Computed values

1. WRuCo4 (F-43m): r2SCAN magnetic moment 1.27 μ_B/atom
2. Cd2Hg3S3Se2 (R-3m): PBEsol mean atomic volume 21.2 Å³ per atom
3. AlW5 (C2/m): LDA mean atomic volume 15.2 Å³ per atom
4. W7Rh6 (R-3m): PBEsol mean atomic volume 14.9 Å³ per atom
5. Tl2VSCl5 (I4mm): PBEsol effective mass of electrons 1.39 mₑ
6. CoRu2Ni3Si6 (P4mm): MACE-MPA-0 (machine-learned potential) (remark: without LO-TO splitting) highest phonon wavenumber at q = 0 (without LO–TO splitting) 357 cm^-1
7. EuMg5 (P6/mmm): SevenNet-l3i5 (machine-learned potential) lowest optical-branch frequency at the BZ center (negative for an imaginary mode) 44.76 cm^-1
8. MgAgAs-type ErNiSb, (110) plane strained biaxially by +2%, remaining dimensions unchanged: PBEsol density of electronic states g(E) within roughly 0.2 eV on either side of the Fermi level 2.673 states/eV per atom, average Fermi velocity 0.537 10⁵ m/s, spin polarization near E_F -92.12 %, maximum local spin moment 2.643 μB, energy relative to the unstrained structure 10.81 meV/atom, mean in-plane stress (negative in compression) 3.885 GPa
9. Sn5S4Se6 (P3m1): rev-vdW-DF2 theoretical E_g (direct) 0.694 eV
10. Ba2DyBiO6 (Fm-3m): PBEsol mean atomic volume 15.8 Å³ per atom [lab value: volume = 15.81 Å³/atom (diffraction)]
11. chalcopyrite copper aluminum diselenide, +1.5% equibiaxial strain in (100): PBEsol theoretical band gap E_g 0.88 eV [lab value: unstrained CuAlSe2 (I-42d): band gap = 2.6 eV]
12. Mn4FePtNi4 (P4mm): AM05 (remark: doubtful: it includes the strain energy of another functional's geometry) formation enthalpy 0.03 eV atom⁻¹
13. lanthanum tantalate (LaTaO4) (I4_1/a), at 10 GPa: r2SCAN effective mass of electrons 1.87 mₑ
14. HfSn2PtS8 (P3m1): rev-vdW-DF2 photon energy at which the absorption coefficient reaches 10 μm⁻¹ 1.748 eV, optical reflectance for 589 nm light 39.16 %, RI at 589 nm 3.998, k at 589 nm 1.142, RI at 193 nm 2.502, k at 193 nm 2.257
15. RuPtRhAl (F-43m), in the unit cell of RuPtNiAl: HSE06 (remark: doubtful: the average over energy may be far from the value at the Fermi level itself, and can even change the other way) density of electronic states g(E) within roughly 0.2 eV on either side of the Fermi level 1.072 states/eV per atom
16. CaZrSeO6 (P312), +1.6% equibiaxial strain in (11-20): PBEsol effective mass of electrons 0.55 mₑ
17. Sr2RuBiO6 (Fm-3m): PBEsol formation enthalpy -1.84 eV atom⁻¹
18. MnCo2Sn (Fm-3m): r2SCAN density of electronic states g(E) within roughly 0.2 eV on either side of the Fermi level 0.434 states/eV per atom, average Fermi velocity 4.862 10⁵ m/s, spin polarization near E_F 17.65 %, maximum local spin moment 3.466 μB [lab value: ordered moment = 3.6 μB (L2_1, for Mn)]
19. FeNi9Cu2 (P4/mmm): LDA density of electronic states g(E) within roughly 0.4 eV on either side of the Fermi level 1.226 states/eV per atom, spin polarization near E_F -50.69 %, maximum local spin moment 2.710 μB
20. EuIr2Sb2 (I4/mmm): SevenNet-l3i5 (machine-learned potential) bulk modulus 75 GPa
21. Cd3Zn5S6Te2 (P3m1), +1.6% biaxial strain in the (0001) plane: r2SCAN energy relative to the unstrained structure 4.198 meV/atom, mean in-plane stress (negative in compression) 1.722 GPa
22. In3AlN3Sb (Pm): optPBE-vdW (remark: doubtful: it includes the strain energy of another functional's geometry) formation enthalpy -0.09 eV atom⁻¹
23. 1T-titanium diselenide (P-3m1), P = 4 GPa, initial space group P-3c1: GFN1-xTB (tight binding) mean atomic volume 18.3 Å³ per atom [lab value: TiSe2 (P-3m1) at ambient pressure: volume = 21.60 Å³/atom (diffraction)]
24. InNbP2O8 (C2/m), at 9 GPa: r2SCAN mean atomic volume 12.2 Å³ per atom
25. SrNi2Ga5 (Immm): r2SCAN mean atomic volume 17.1 Å³ per atom
26. TiPt7 (I4/mmm), +1% equibiaxial strain in (001): BEEF-vdW density of electronic states g(E) within roughly 0.2 eV on either side of the Fermi level 0.958 states/eV per atom, energy relative to the unstrained structure 2.360 meV/atom, mean in-plane stress (negative in compression) 2.452 GPa
27. Ti2WAl2 (C2/m), +2.4% equibiaxial strain in (001): PBEsol density of electronic states g(E) within roughly 0.2 eV on either side of the Fermi level 0.782 states/eV per atom, energy relative to the unstrained structure 16.41 meV/atom, mean in-plane stress (negative in compression) 6.543 GPa
28. K2ZrF4Br2 (I4/mmm): PBEsol lowest optical-branch frequency at the BZ center (negative for an imaginary mode) 39.43 cm^-1, average ε_∞ 2.483, long-wavelength refractive index n_∞ averaged over polarisation directions 1.576, optical birefringence (extraordinary minus ordinary) 0.167
29. Pb3CdTe4 (Amm2): B1WC theoretical band gap E_g 0.93 eV
30. C18H14N2O2Se2 (P21/c): rVV10 formation enthalpy -0.10 eV atom⁻¹
31. Au2InBi (P4/mmm): rMGGAC (remark: doubtful: the run may have ended in a false, metastable or unconverged electronic or spin state) density of electronic states g(E) within roughly 0.2 eV on either side of the Fermi level 0.410 states/eV per atom, average Fermi velocity 10.21 10⁵ m/s
32. indium tantalate (InTaO4) (Cmcm), (001) plane strained biaxially by -2.4%, remaining dimensions unchanged: optB88-vdW hole effective mass (harmonic mean over directions) 1.516 mₑ, energy relative to the unstrained structure 10.03 meV/atom, mean in-plane stress (negative in compression) -4.594 GPa